{"compound": "WFe4Zn", "space_group": "F-43m, #216", "system": "Fe_Zn^0, 24-atom simulation cell, with respect to the elemental phases", "method": "BLYP", "remark": "doubtful: it includes the strain energy of another functional's geometry", "defect formation enthalpy ΔH_f [eV]": -0.19}
{"compound": "Pt2Al3", "space_group": "P-3m1", "system": "Sn substituting for Al (11-fold site), 1 in 27", "method": "HSE", "remark": "doubtful: it includes the strain energy of another functional's geometry", "ΔE_sub [eV]": 1.30}
{"compound": "Pt7Ni5", "space_group": "P2/m, #10", "system": "Ni_Pt^0 (next to 7 Ni and 5 Pt), supercell of 24 atoms, under platinum-rich conditions", "method": "PET-OMat-S (machine-learned potential)", "defect formation enthalpy ΔH_f [eV]": 0.32}
{"compound": "Mg2Pt3Si", "space_group": "R-3m, #166", "method": "HSE", "density of states N(E) averaged over approximately E_F ± 0.4 eV [states/eV per atom]": 0.203}
{"compound": "In3Ga4AlP8", "space_group": "Pm", "system": "neutral P vacancy (site 2 of 8), 32-atom cell, from the pure elements", "method": "GGA-PBEsol", "defect formation enthalpy ΔH_f [eV]": 3.59}
{"compound": "BaAuZn2Ge", "space_group": "I4mm, #107", "system": "v_Ba^0, supercell of 25 atoms", "method": "r²SCAN+SOC", "density of states N(E) averaged over approximately E_F ± 0.4 eV [states/eV per atom]": 0.357}
{"compound": "BaY2O4", "space_group": "Cmcm, #63", "method": "HSE", "calculated largest energy gap near the Fermi level [eV]": 4.411, "calculated highest occupied to lowest unoccupied eigenvalue gap [eV]": 4.411}
{"compound": "Mn2InTaO6", "space_group": "R3, #146", "system": "Mn_In^0, 40-atom simulation cell, with respect to the elemental phases", "method": "HSE", "remark": "doubtful: it includes the strain energy of another functional's geometry", "defect formation enthalpy ΔH_f [eV]": -0.30}
{"compound": "MgS", "space_group": "P42/mnm", "method": "GGA-PBEsol", "cell volume per atom [Å³/atom]": 23.5, "observed": "MgS (Fm-3m): volume 17.61 Å³/atom (diffraction)"}
{"compound": "Pd2Sn3", "space_group": "P6_3/mmc, #194", "method": "HISS", "density of states N(E) averaged over approximately E_F ± 0.2 eV [states/eV per atom]": 0.255}
{"compound": "Ag2SnTe3", "space_group": "Cmc2_1, #36", "method": "PET-OMat-S (machine-learned potential)", "Voigt–Reuss–Hill shear modulus [GPa]": 10.80, "E_Hill [GPa]": 29.48, "Hill-averaged Poisson ratio": 0.364, "aggregate compressional wave velocity V_P [km s⁻¹]": 2.967, "transverse sound velocity v_t of the polycrystalline aggregate [km s⁻¹]": 1.371, "elastic Debye temperature θ_D [K]": 141.2}
{"compound": "YPd2Si2", "space_group": "I4/mmm, #139", "system": "(100) surface, t_film = 6.1 Å", "method": "MS-PBEl", "remark": "doubtful: it includes the strain energy of another functional's geometry", "surface energy [J m-2]": 1.62}
{"compound": "Ba2CaAl2As4", "space_group": "P-1, #2", "system": "Ge_Al, site fraction 1/8", "method": "MACE-MPA-0+D3(BJ) (machine-learned potential)", "ΔE_sub [eV]": 1.13}
{"compound": "ilmenite CdSnO3", "system": "Lu_Sn, site fraction 1/8", "method": "MS-PBEl", "remark": "doubtful: it includes the strain energy of another functional's geometry", "ΔE_sub [eV]": -2.28}
{"compound": "Mg3Ir2Ag", "space_group": "P4/mmm, #123", "system": "(110) surface, t_film = 11.2 Å", "method": "r²SCAN+rVV10", "E_vac − E_F [eV]": 4.47}
{"compound": "Pd2Cu3", "space_group": "C2/m, #12", "method": "r²SCAN", "lattice constant a [angstrom]": 8.219, "b-axis length [angstrom]": 3.752, "c-axis lattice parameter [angstrom]": 5.825}